Computed values

LaRu₂Al₂B in P4/mmm was studied in DFT (r2SCAN), where its thermal expansion at 300 K (a) equals 5.5 ppm/K, its thermal expansion at 300 K (b) equals 5.5 ppm/K and its thermal expansion at 300 K (c) equals 10.9 ppm/K.
hexagonal tantalum disilicide was studied in DFT (r2SCAN), where its thermal expansion at 300 K (a) equals 7.2 ppm/K, its thermal expansion at 300 K (b) equals 7.2 ppm/K and its thermal expansion at 300 K (c) equals 7.1 ppm/K. Experimentally, it has a linear thermal expansion coefficient of 8.9 10⁻⁶/K (hexagonal, in the basal plane, 293 to 1273 K) and a linear thermal expansion coefficient of 8.8 10⁻⁶/K (along c, 293 to 1273 K).
2H-MoSe2 in P63/mmc was studied in r²SCAN+rVV10, where its thermal expansion at 300 K (a) equals 7.0 ppm/K, its thermal expansion at 300 K (b) equals 7.0 ppm/K and its thermal expansion at 300 K (c) equals 7.5 ppm/K. In the lab, it shows a linear thermal expansion coefficient of 7.2 10⁻⁶/K (in the basal plane, 293 to 1073 K, X-ray diffraction).
Within DFT (r2SCAN), C40 niobium digermanide is found to have a thermal expansion at 300 K (a) of 10.2 ppm/K, a thermal expansion at 300 K (b) of 10.2 ppm/K and a thermal expansion at 300 K (c) of 8.8 ppm/K.
Within DFT (r2SCAN), barium zinc oxide in P3₁21 is found to have a thermal expansion at 300 K (a) of 7.6 ppm/K, a thermal expansion at 300 K (b) of 7.6 ppm/K and a thermal expansion at 300 K (c) of 14.1 ppm/K.
Cu2ZnSnS4 in I-4 was studied in DFT (r2SCAN), where its thermal expansion at 300 K (a) equals 10.0 ppm/K, its thermal expansion at 300 K (b) equals 10.0 ppm/K and its thermal expansion at 300 K (c) equals 9.5 ppm/K.
Within DFT (r2SCAN), TiTaC₂ in P4/mmm is found to have a thermal expansion at 300 K (a) of 5.8 ppm/K, a thermal expansion at 300 K (b) of 5.8 ppm/K and a thermal expansion at 300 K (c) of 5.6 ppm/K.
TaW3 in Immm was studied in DFT (r2SCAN), where its thermal expansion at 300 K (a) equals 4.6 ppm/K, its thermal expansion at 300 K (b) equals 4.8 ppm/K and its thermal expansion at 300 K (c) equals 4.0 ppm/K.